Simulation summary

PBE+D3(BJ) gives Br2O2SrZr (#99) (constrained to the CdZrO2Br2 lattice) a theoretical minimum direct band gap of 2.131 eV.
PBE gives NaS2Sb (#166) (remark: doubtful; without LO-TO splitting) a highest phonon wavenumber at q = 0 (without LO–TO splitting) of 247 cm^-1.
PBEsol+D3(BJ) gives Al4PAs3 (Amm2) a harmonic mean of the directional hole effective masses of 0.264 mₑ, a VRH shear modulus G of 41.08 GPa, a polycrystalline Young's modulus (Hill) of 105.3 GPa, a ν_VRH of 0.281 and a Vickers hardness (empirical model) of 6.204 GPa.
Experiment gives O4Sr2Ti (I4/mmm) at ambient pressure a volume of 13.58 Å³/atom (diffraction). PET-OMAD-S (machine-learned potential) predicts that K2NiF4-type O4Sr2Ti (under 5 GPa pressure) has an average volume per atom of 12.9 Å³ per atom.
r²SCAN predicts that ferroelectric orthorhombic O2Zr (under 7.5 GPa pressure) has a ΔH relative to P42/nmc of -4.750 meV per atom.
r²SCAN predicts that BiTe4V (#187) (constrained to the BiTaTe4 lattice) has a DOS near EF (about ±0.2 eV) of 0.482 states/eV per atom, a spin polarisation of the electronic states near the Fermi level of 25.84 % and a max. atomic spin moment ms of 1.381 μB.
PBE predicts that BiGaInP (#25) (constrained to the InAlPBi lattice) has a mean nearest-neighbour (NN) spacing of 2.583 Å and an average nearest-neighbor distance at the 4-coordinate Ga site of 2.610 Å.
LDA predicts that C2TaTi (#123) (uniaxial [100] strain of +2.4%, laterally clamped) has a theoretical band-gap energy of 0.00 eV.